DFT results

Crystal & Symmetry & Method & Mean atomic volume [Å3/atom] & expt. \\
\hline
B2 LaMg & Pm-3m & PET-OMAD-S (machine-learned potential) & 30.0 & volume 31.29 Å³/atom (diffraction) \\
CaAl2 & I4/mmm & DFT (PBEsol) & 21.7 & CaAl2 (Fd-3m): volume 21.49 Å³/atom (diffraction) \\